DFT results

With rVV10, we obtain for 2H-TaS$_{2}$ (under biaxial strain of +1.5% in the (0001) plane) a lowest optical-branch frequency at the BZ center (negative for an imaginary mode) of 25.53 cm⁻¹.
With HSE06+D3(BJ), we obtain for AlGaS$_{2}$ in Cm an electron band mass of 0.74 m_0.
With DFT-r2SCAN, we obtain for LaNi$_{2}$PC in Cmcm (cell parameters taken from LaNi$_{2}$PN) a mean nearest-neighbor separation of 2.130 Å and an average nearest-neighbor distance at the 2-coordinate C site of 1.933 Å.
With MACE-MPA-0 (machine-learned potential), we obtain for HfCr$_{2}$SiC$_{4}$ in P3m1 an average volume per atom of 11.6 Å^3/atom.
Calculations on Hf2SnPtS8 in P3m1 with DFT-HSE06 yield a calculated lowest direct band-gap energy E$_{dir}$ of 2.266 eV.
Calculations on Au3Zn2Al in Cmmm (at 7.5 GPa) with DFT-r2SCAN yield a lattice parameter a of 4.417 Å, a b-axis lattice constant of 13.25 Å, a c-axis length of 3.074 Å, a volumetric mass density of 13.82 g/cm^3, a mean nearest-neighbor separation of 2.672 Å and a smallest first-neighbour distance of gold of 2.653 Å.
Calculations on Pb$_{2}$CuAuO$_{4}$ in P4/mmm (cell parameters taken from Ba$_{2}$CuAuO$_{4}$) with DFT-r2SCAN yield a calculated E$_{g}$ of 0.00 eV.
Calculations on GaAl4PSb4 in R3m with optB88-vdW (remark: doubtful: it includes the strain energy of another functional's geometry) yield a heat of formation of -0.27 eV atom⁻¹.
With DFT-HSE06, we obtain for Cu3Au-type AuAg$_{3}$ an average volume per atom of 17.6 Å^3/atom.
With DFT-PBEsol, we obtain for Ba6Sr2CaZn3 in Cmm2 (remark: doubtful: it relaxed to a cell whose proportions differ from the given one's by over 8%) a heat of formation of -0.06 eV atom⁻¹.
Calculations on Pb$_{4}$Se$_{2}$TeS in Cm with DFT-HSE06 yield a volumetric mass density of 7.956 g/cm^3, a mean nearest-neighbor separation of 3.027 Å, a lattice parameter a of 14.57 Å, a b-axis lattice constant of 4.387 Å, a c-axis length of 7.599 Å and a conventional unit-cell parameter β of 99.84 °.
With DFT-r2SCAN, we obtain for SnSi$_{2}$ in Imm2 an average volume per atom of 24.6 Å^3/atom.
Calculations on BaSrPdAg in Amm2 with MS1 yield a density of states N(E) averaged over approximately E$_{F}$ ± 0.2 eV of 0.510 states/eV per atom and a mean carrier speed at the Fermi energy of 4.942 10⁵ m/s.
With DFT-HSE06, we obtain for SrRhAs in P6$_{3}$/mmc a density of states N(E) averaged over approximately E$_{F}$ ± 0.2 eV of 0.768 states/eV per atom.
Calculations on Cs$_{2}$N$_{3}$I in P4/mbm (cell parameters taken from Rb$_{2}$N$_{3}$I) with revM06 yield a calculated lowest direct band-gap energy E$_{dir}$ of 6.762 eV.
Calculations on IrPtNiAl$_{3}$ in P4mm with DFT-PBEsol yield an average volume per atom of 13.2 Å^3/atom.
With HISS, we obtain for XA-type Fe$_{2}$CoSi (under biaxial strain of +1.5% in the (001) plane) (remark: doubtful: the run may have ended in a false, metastable or unconverged electronic or spin state) a magnetic moment per atom of 1.79 μ_B/atom. Experiment gives unstrained Fe2CoSi (F-43m) a saturation moment per atom of 1.22 μB (polycrystal, 5 K, SQUID magnetometry at 5 T).
With DFT-HSE06, we obtain for Be3HgTe4 in P-43m a heat of formation of -0.38 eV atom⁻¹.
Calculations on Mg$_{2}$Ge$_{2}$PSb$_{3}$ in C2 with DFT-PBEsol yield a transverse acoustic velocity v$_{T}$ in polycrystalline form of 2.130 km/s and a Debye temperature from elastic wave velocities of 232.6 K.
Calculations on ScPdCoIn in F$\bar{4}$3m with PET-OMat-S (machine-learned potential) yield a longitudinal acoustic velocity (polycrystalline average) of 4.614 km/s, a transverse acoustic velocity v$_{T}$ in polycrystalline form of 2.257 km/s and a Debye temperature from elastic wave velocities of 295.5 K.
Calculations on CdAs$_{2}$ in I4$_{1}$22 (-2.25% uniaxial strain parallel to [110]) with PET-OMat-S (machine-learned potential) (remark: without LO-TO splitting) yield a maximum zone-center phonon frequency (no LO-TO splitting) of 243 cm⁻¹.
With DFT-HSE06, we obtain for MgZr$_{3}$As in Pm$\bar{3}$m a Poisson's ratio (Voigt–Reuss–Hill average) of 0.289, a longitudinal acoustic velocity (polycrystalline average) of 5.617 km/s, a transverse acoustic velocity v$_{T}$ in polycrystalline form of 3.061 km/s and a Debye temperature from elastic wave velocities of 347.2 K.
Calculations on HgZn$_{4}$SSe$_{4}$ in R3m with Stillinger-Weber (force field) yield an average volume per atom of 23.2 Å^3/atom.
Calculations on SrNi$_{2}$Si in Pmmn with vdW-DF-cx yield a density of states N(E) averaged over approximately E$_{F}$ ± 0.2 eV of 0.424 states/eV per atom.